{"compound": "Sr2WO5", "space_group": "Pnma", "system": "+1% biaxial strain in the (001) plane", "method": "PBE", "volume [Å3/atom]": 14}
{"compound": "CuAu-ordered GaAlAs2", "space_group": "P-4m2", "method": "WC", "volume [Å3/atom]": 23}
{"compound": "ErTaO4", "space_group": "I-4m2", "experiment": "ErTaO4 (P2/c): volume = 12.17 Å³/atom (diffraction)", "method": "PBEsol", "volume [Å3/atom]": 14}
{"compound": "hexagonal close-packed Zn", "system": "at 5 GPa", "method": "r²SCAN", "N(E) within ~0.2 eV of E_F [states/eV per atom]": 0.179}